First-principles data

Within HSE06@PBE, GaAlSb2 (P-4m2) is found to have a calculated E_g (direct) of 1.165 eV. Al3PSb2 (P3m1) (on the lattice of Al3PAs2) was studied in GGA-PBE, where its calculated E_g (direct) equals 0.562 eV. Experimentally, CsCl (Pm-3m) at ambient pressure has a band gap of 8.4 eV (approximate, exciton absorption not clearly separated, optical absorption). alpha-CsCl (at 1.5 GPa) was studied in HSE, where its calculated E_g (direct) equals 6.516 eV. GeSi3 (P3m1) (-1.6% biaxial strain in the (0001) plane) was studied in GW (G0W0@PBE), where its calculated E_g (direct) equals 1.556 eV. Measurements on In0.5Ga0.5N (alloy, wurtzite, P63mc) find a band gap of 1.75 eV (film, 295 K, optical absorption). ordered In0.5Ga0.5N (P3m1) was studied in GW (G0W0@PBE), where its calculated E_g (direct) equals 0.955 eV. BaGaSnH (P3m1) was studied in LDA, where its calculated E_g (direct) equals 0.203 eV. Within GW (G0W0@PBE), antifluorite Na2Te (-1% uniaxial strain along [001]) is found to have a calculated E_g (direct) of 3.486 eV. Within HSE, ZnSiN2 (P3m1) is found to have a calculated E_g (direct) of 2.042 eV. As measured, BN (hexagonal (h-BN), P63/mmc) has a smallest direct gap of 6.4 eV (film, 300 K, photocurrent spectroscopy). Within GW (G0W0@PBEsol), BN (Fmm2) is found to have a calculated E_g (direct) of 6.228 eV. YGaN2 (P3m1) was studied in HSE, where its calculated E_g (direct) equals 2.356 eV. As measured, unstrained CdSe (zincblende, F-43m) has a band gap of 1.7 eV (300 K). zinc blende CdSe (-1.6% biaxial strain in the (001) plane) was studied in GGA-PBE, where its calculated E_g (direct) equals 0.569 eV. CsICl2 (R-3m) was studied in PBEsol0, where its calculated E_g (direct) equals 4.240 eV. Measurements on AgGaTe2 (I-42d) find a band gap of 1.32 eV (chalcopyrite, direct). chalcopyrite AgGaTe2 was studied in GGA-PBEsol, where its calculated E_g (direct) equals 0.269 eV. In the lab, La2O3 (C-form, Ia-3) shows an optical gap of 5.6 eV (film, onset of strong absorption, UV absorption edge). A-type La2O3 was studied in LAK, where its calculated E_g (direct) equals 4.437 eV. Within HSE06@PBE, LiBPbO4 (I-4) (on the lattice of LiBGeO4) is found to have a calculated E_g (direct) of 3.499 eV. antifluorite Na2Se (Fm-3m) (-1.5% uniaxial strain along [001]) was studied in HSE06+D3(BJ), where its calculated E_g (direct) equals 3.031 eV. Experimentally, GaAs (cubic, F-43m) at ambient pressure has a band gap of 1.4 eV (298 K). ZB GaAs (at 6 GPa) was studied in GW (G0W0@LDA), where its calculated E_g (direct) equals 1.638 eV. In experiments on ZnSe (F-43m) at ambient pressure, the band gap is 2.7 eV (bulk). zinc blende ZnSe (F-43m) (at 4 GPa) was studied in HSE06@PBE, where its calculated E_g (direct) equals 2.661 eV. Experimentally, C (Fd-3m) at ambient pressure has a smallest direct gap of 7.3 eV (ultraviolet reflectance with Kramers-Kronig analysis). Within HSE06@PBE, C (Fd-3m) (at 5 GPa) is found to have a calculated E_g (direct) of 6.986 eV. Experiment gives unstrained MgO (rock-salt, Fm-3m) a band gap of 7.8 eV (approximate). periclase (MgO) (+1.6% uniaxial strain along [001]) was studied in PBE+D3, where its calculated E_g (direct) equals 4.670 eV. MgCd2Se3 (P3m1) was studied in HSE06@PBE, where its calculated E_g (direct) equals 1.871 eV. When Li3Sb (Fm-3m) is measured, the smallest direct gap is 3.1 eV (film, optical). Li3Sb (Fm-3m) (+0.8% uniaxial strain along [110]) was studied in PW91, where its calculated E_g (direct) equals 2.433 eV. In experiments on unstrained GeO2 (rutile, P42/mnm), the band gap is 4.68 eV (10 K, optical absorption). Within HSE06@PBE, rutile GeO2 (P42/mnm) (+0.75% biaxial strain in the (001) plane) is found to have a calculated E_g (direct) of 3.329 eV. Within HSE06@PBE, ZnAl2O4 spinel (Fd-3m) is found to have a calculated E_g (direct) of 5.952 eV.